{"compound": "silver chromium diselenide", "space_group": "R3m", "system": "(0001) biaxial strain, ε = +1%", "method": "PBE", "remark": "without LO-TO splitting", "highest zone-center phonon frequency [cm-1]": 260, "experiment": "unstrained AgCrSe2 (R3m): highest zone-centre phonon = 263.7 cm⁻¹ (single crystal, in the basal plane, 14 K, infrared reflectivity)"}